When germanium(IV) sulfide in P3₁21 (+1.5% isotropic strain within the (0001) plane) is calculated with HSE06, the average volume per atom is 24.2 A^3/atom. Experiment gives unstrained GeS2 (I-42d) a volume of 22.88 Å³/atom (diffraction).

When CGaHf₂ in R3̄m is calculated with r²SCAN, the average volume per atom is 16.1 A^3/atom.

We ran PBEsol on KCuS in Pnma and found that its average volume per atom is 28.7 A^3/atom.

When Ag₂BaTe₂ in P3̄m1 is calculated with HSE06, the average volume per atom is 31.6 A^3/atom.